YTe₂I₂, isolated sheet by PET-OMat-S (machine-learned potential) (remark: without LO-TO splitting) => highest-frequency Γ mode without LO–TO splitting 215 cm^-1
ordered Ge₀.₅Si₀.₅O₂ in Cmmm by PBE (remark: without LO-TO splitting) => highest-frequency Γ mode without LO–TO splitting 846 cm^-1
Ti₄TaC₅ in R-3m by PET-OMat-S (machine-learned potential) (remark: without LO-TO splitting) => highest-frequency Γ mode without LO–TO splitting 696 cm^-1
rutile tin(IV) oxide, +3.6% (001) biaxial strain by BLYP (remark: without LO-TO splitting) => highest-frequency Γ mode without LO–TO splitting 614 cm^-1; vs experiment: unstrained SnO2 (rutile, P42/mnm): highest zone-centre phonon 782 cm⁻¹ (single crystal, B2g, Raman active)
ordered GaSe₀.₅S₀.₅, isolated sheet by PBE+D3 (remark: without LO-TO splitting) => highest-frequency Γ mode without LO–TO splitting 331 cm^-1
Fe₂Pt₃Pd₃ in P4mm by PET-OMat-S (machine-learned potential) (remark: without LO-TO splitting) => highest-frequency Γ mode without LO–TO splitting 204 cm^-1
Cs₂SnI₆ (dicesium tin hexaiodide) in Fm-3m, -2% (001) biaxial strain by PET-MAD-S 1.6+D3(BJ) (machine-learned potential) (remark: without LO-TO splitting) => highest-frequency Γ mode without LO–TO splitting 166 cm^-1
CsRbAgInCl₆ in F-43m by PET-MAD-S 1.6 (machine-learned potential) (remark: without LO-TO splitting) => highest-frequency Γ mode without LO–TO splitting 292 cm^-1
rhombohedral elemental antimony in R-3m, +1% (0001) biaxial strain by SevenNet-0 (machine-learned potential) (remark: without LO-TO splitting) => highest-frequency Γ mode without LO–TO splitting 132 cm^-1; vs experiment: unstrained Sb (rhombohedral beta-antimony, R-3m): highest zone-centre phonon 150.1 cm⁻¹ (Raman microscopy)
orthorhombic calcium dichloride in Pnnm by PBEsol (remark: without LO-TO splitting) => highest-frequency Γ mode without LO–TO splitting 246 cm^-1
O3-sodium cobalt oxide by MACE-MPA-0+D3(BJ) (machine-learned potential) (remark: without LO-TO splitting) => highest-frequency Γ mode without LO–TO splitting 459 cm^-1; vs experiment: highest zone-centre phonon 586 cm⁻¹ (powder, Raman scattering)
Pd3Ni5 in P2/m by MACE-MPA-0 (machine-learned potential) (remark: without LO-TO splitting) => highest-frequency Γ mode without LO–TO splitting 262 cm^-1
Pb₂TiZrO₆ in P4/mmm by SevenNet-l3i5+D3(BJ) (machine-learned potential) (remark: without LO-TO splitting) => highest-frequency Γ mode without LO–TO splitting 742 cm^-1
cubic CsPbCl3 in Pm-3m, -0.8% biaxial strain in the (001) plane by PBE (remark: without LO-TO splitting) => highest-frequency Γ mode without LO–TO splitting 134 cm^-1
BaAl₂ZrO₆ in R32, under an applied pressure of 6 GPa by rigid-ion Morse (force field) (remark: without LO-TO splitting) => highest-frequency Γ mode without LO–TO splitting 903 cm^-1
Pb₄PtO₆ in R-3c by SevenNet-l3i5 (machine-learned potential) (remark: without LO-TO splitting) => highest-frequency Γ mode without LO–TO splitting 523 cm^-1